Ru2CoSn (Fm-3m, No. 225), substitutional Mn on the Ru site (Mn_Ru), substituted fraction x = 1/16
functional: PBE
remark: doubtful
cell spin magnetic moment: 28.2 μ_B

BiSb3SeTe5 (Cm, No. 8)
functional: PBE
formation enthalpy: -0.2 eV atom⁻¹

Al6SbAs5 (P31m, No. 157), neutral As-site vacancy (V_As) (site 1 of 2), 36-atom simulation cell
functional: HSE06
remark: doubtful
calculated maximum gap around the Fermi energy: 0.601 eV
cell spin magnetic moment: 1 μ_B

cuprite cuprous oxide(111) surface, 4.9 Å thick film
functional: HSE06
calculated Eg (direct): 2.076 eV
experimental value: bulk Cu2O (cuprite, Pn-3m): band gap 2.17 eV (single crystal, 1.2 K, optical absorption)

ordered Hf0.2Ti0.8N (R-3m, No. 166)
functional: PBEsol
length of lattice vector a: 3.025 angstrom
c-axis lattice parameter: 36.85 angstrom

Al2InGaSe4 (I222, No. 23)
functional: PBEsol
cell volume per atom: 23 Å³ per atom

hexagonal Na3Sb (P63/mmc), (0001) surface, 9.5 Å film
functional: r2SCAN
calculated Eg (direct): 1.072 eV
experimental value: Na3Sb (hexagonal, Na3As type, P63/mmc): band gap 1.1 eV (n-type)

MgCd2O3(10-10) surface (P-3m1, No. 164), 5.6 Å thick film
functional: PBEsol
E_vac − E_CBM: 4.9 eV

ordered Mg0.4Cd0.6Te (Cm, No. 8), neutral Te-site vacancy (V_Te) (site 2 of 5), 30-atom supercell, elemental reference states
functional: PBE+D3(BJ)
remark: doubtful: it includes the strain energy of another functional's geometry
formation energy: 3.2 eV

TaMoS2Se2 (P-6m2, No. 187), neutral S-site vacancy (V_S), 24-atom simulation cell
functional: PBE+D3(BJ)
average outward breathing displacement of the defect's nearest neighbours: 0.165 angstrom
greatest distance moved by any host atom: 0.381 angstrom

ordered In0.5Ga0.5Se (P6_3mc, No. 186), substitutional Ge on the Ga site (Ge_Ga), biaxial ε∥ = -1.5% on (0001), doping level 1/8
functional: LDA
remark: doubtful: it includes the strain energy of another functional's geometry
substitution energy E_sub: 1.4 eV

BaI2 (barium iodide) (P31m, No. 157), neutral I-site vacancy (V_I) (11-fold site), 27-atom simulation cell
functional: r2SCAN
cell spin magnetic moment: 1.002 μ_B
largest local magnetic moment (spin contribution): 0.017 μ_B

ordered HgSe0.5Te0.5 (R3m, No. 160), neutral Te-site vacancy (V_Te), 28-atom supercell, elemental reference states
functional: PET-MAD-S 1.6 (machine-learned potential)
formation energy: 1.4 eV

Fe2SbAsS2(001) surface (P-1, No. 2), 10.8 Å thick film
functional: PBEsol
remark: doubtful
surface energy per unit area: 1.2 J/m²

Zn4Se3Te (P3m1)
functional: PBEsol
formation enthalpy: -0.6 eV atom⁻¹

ordered Sn0.2Si0.8C (P3m1, No. 156)
functional: PBEsol+D3(BJ)
calculated maximum gap around the Fermi energy: 0.507 eV
calculated energy separation between the highest filled and lowest empty states: 0.507 eV

Pb3SSeTe(11-20) surface (P3m1, No. 156), 4.3 Å thick film
functional: PBEsol
IP: 4.8 eV

SnGe3 (P3m1)
functional: r2SCAN
N(E) within ~0.4 eV of EF: 0.071 states/eV per atom

NiCuSb2 (P-3m1, No. 164), substitutional Al on the Ni site (Al_Ni), 25% Al doping
functional: PBEsol
N(E) within ~0.4 eV of EF: 0.411 states/eV per atom

InGaO3 (R-3, No. 148), substitutional F on the O site (F_O), substituted fraction x = 1/24
functional: PBE
length of lattice vector a: 5.332 angstrom
c-axis lattice parameter: 14.40 angstrom
avg. dopant–NN distance (4 neighbors): 2.291 angstrom
relative variation of the volume per atom: 1.742 %

ordered In0.2Ga0.8P (R3m, No. 160)
functional: MACE-MPA-0 (machine-learned potential)
G_Hill: 38.85 GPa
E_Hill: 99.60 GPa
elastic constant C11: 131.1 GPa
elastic constant C12: 49.50 GPa
elastic constant C13: 44.93 GPa
elastic constant C33: 144.2 GPa

CoNiGeSi(010) surface (Pmn2_1, No. 31), 16.0 Å thick film
functional: r2SCAN
N(E) within ~0.2 eV of EF: 0.598 states/eV per atom

SnGe2 (C2/m), (100) surface, 6.3 Å film, hydrogen-capped
functional: PET-MAD-S 1.6 (machine-learned potential)
surface formation energy with respect to the bulk and H2 molecules: 0.516 J/m²

ordered Ga0.5Al0.5P (R3m, No. 160), substitutional Sn on the P site (Sn_P) (next to 3 Al and 1 Ga), +4.5% (0001) biaxial strain ({111} of the parent cubic lattice), 1 out of 14 replaced
functional: PBE
remark: doubtful: it includes the strain energy of another functional's geometry
substitution energy E_sub: 2.5 eV

Ru2Cu3Al5 (C2/m), (110) surface, 11.9 Å film
functional: MACE-MPA-0 (machine-learned potential)
surface energy per unit area: 1.6 J/m²

HfZrTi2O8 (Cmm2, No. 35), substitutional vanadium on the Ti site (site 1 of 2), 25% V doping
functional: PBEsol
cell spin magnetic moment: 1 μ_B
largest local magnetic moment (spin contribution): 0.738 μ_B

HfSnPt2S8, sheet
functional: PBEsol
formation enthalpy: -0.7 eV atom⁻¹

GaSe (gallium selenide), substitutional Bi on the Se site (Bi_Se) in a sheet, substituted fraction x = 1/18
functional: PBEsol
remark: doubtful
work function: 5.5 eV

NbSiC2 (P3m1, No. 156), substitutional Sc on the Nb site (Sc_Nb) (site 2 of 2), substituted fraction x = 1/8
functional: LDA
remark: doubtful: it includes the strain energy of another functional's geometry
substitution energy E_sub: -0.2 eV

ScCdInO4 (R3m)
functional: PBE
harmonic mean of the directional hole effective masses: 2.083 m_0

CdSnSb2 (R3m, No. 160), substitutional Ga on the Sn site (Ga_Sn), substituted fraction x = 1/7
functional: PBEsol
N(E) within ~0.4 eV of EF: 0.240 states/eV per atom

SrMgScCd (P4mm, No. 99)
functional: LDA
cell volume per atom: 26 Å³ per atom